With r²SCANh, we obtain for BeHg$_{3}$S$_{2}$Se$_{2}$ in Fmm2, #42 (+2% biaxial strain parallel to (001), zero out-of-plane strain) a computed minimum direct energy gap of 1.010 eV, a strain energy of 7.590 meV/atom and an average in-plane stress (tensile positive) of 2.427 GPa. Calculations on CaZrO3 in R3c with DFT-HSE06 yield a computed minimum direct energy gap of 6.198 eV. With DFT-PBEsol, we obtain for RbCdBiF6 in P312 a computed minimum direct energy gap of 4.716 eV. With mTASK, we obtain for Li$_{2}$H$_{4}$O$_{2}$BrI in Pmm2, #25 a computed minimum direct energy gap of 7.156 eV. Calculations on rubidium tellurate in I4/mmm, #139 with r²SCAN+rVV10 yield a computed minimum direct energy gap of 2.567 eV. With TPSSh, we obtain for Ga4NP2As in Cm a computed minimum direct energy gap of 0.263 eV. Calculations on Ca4HgO5 in I4/m with DFT-HSE06 yield a computed minimum direct energy gap of 3.151 eV. With DFT-r2SCAN, we obtain for Sr2CdO3 in P-3m1 a computed minimum direct energy gap of 2.906 eV. Calculations on magnesium germanium nitride in R$\bar{3}$m, #166 (biaxial ε$_{∥}$ = -2%, (10$\bar{1}$0) plane) with DFT-PBEsol yield a computed minimum direct energy gap of 3.024 eV. In experiments on MgGeN2 (Pna21), the band gap is 4.28 eV (film, optical transmittance). With DFT-HSE06, we obtain for SnSi$_{2}$Ge$_{3}$ in Cm, #8 (biaxial ε$_{∥}$ = +2%, (001) plane) a computed minimum direct energy gap of 1.032 eV, a strain energy of 8.820 meV/atom and an average in-plane stress (tensile positive) of 2.908 GPa. Calculations on silver hexafluorotantalate in P4$_{2}$/mcm, #132 with GW (G₀W₀@HSE06) yield a computed minimum direct energy gap of 7.847 eV. Calculations on PH$_{2}$F$_{3}$ in Cmcm, #63 (under 0.5 GPa pressure) with HSE06+D3 yield a computed minimum direct energy gap of 8.507 eV. With HSEsol, we obtain for Ge2Bi2Se5 in R3m a computed minimum direct energy gap of 0.416 eV. Calculations on CuAgZnGeS$_{4}$ in I$\bar{4}$, #82 with DFT-HSE06 yield a computed minimum direct energy gap of 1.581 eV and a harmonic mean of the directional hole effective masses of 0.433 m₀. Calculations on SrAl2S2Se2 in Cccm (on the lattice of SrGa2S2Se2) with DFT-HSE06 yield a computed minimum direct energy gap of 4.318 eV. With DFT-PBEsol, we obtain for LiBa$_{2}$CuAs$_{2}$ in P$\bar{6}$m2, #187 a computed minimum direct energy gap of 0.475 eV. With DFT-PBEsol, we obtain for Cs$_{2}$MgTiTe$_{4}$ in I$\bar{4}$2m, #121 a computed minimum direct energy gap of 1.322 eV. With AM05, we obtain for LaAlH$_{6}$ in Fm$\bar{3}$m, #225 a computed minimum direct energy gap of 2.583 eV. Calculations on β-gallium monosulfide in P6$_{3}$/mmc, #194 (under uniaxial strain of -2.25% in the [0001] direction) with r²SCAN50 yield a computed minimum direct energy gap of 5.079 eV. Experimentally, unstrained GaS (P63/mmc) has a smallest direct gap of 3.05 eV. Calculations on TiSiC2 in P-4m2 (+2% uniaxial strain along [001], other dimensions held) with GW (G₀W₀@PBEsol) yield a computed minimum direct energy gap of 0.760 eV. With DFT-HSE06, we obtain for RbLiMgS$_{2}$ in I$\bar{4}$m2, #119 a computed minimum direct energy gap of 4.542 eV. With vdW-DF2, we obtain for scheelite-type ScVO4 in I41/a (-1.5% biaxial strain in the (001) plane) a computed minimum direct energy gap of 2.221 eV. Experimentally, unstrained ScVO4 (I41/amd) has an optical gap of 3.49 eV (77 K, lowest band of the luminescence excitation spectrum). With DD-RSH-CAM, we obtain for Sr$_{4}$Sb$_{2}$O in I4mm, #107 (biaxial ε$_{∥}$ = +2.4%, (001) plane) a computed minimum direct energy gap of 1.998 eV. Calculations on ordered Mg$_{0.5}$Hg$_{0.5}$Se in P$\bar{4}$m2, #115 (+3.6% biaxial strain parallel to (001), zero out-of-plane strain) with DFT-HSE06 yield a computed minimum direct energy gap of 1.314 eV, a strain energy of 22.92 meV/atom and an average in-plane stress (tensile positive) of 3.370 GPa.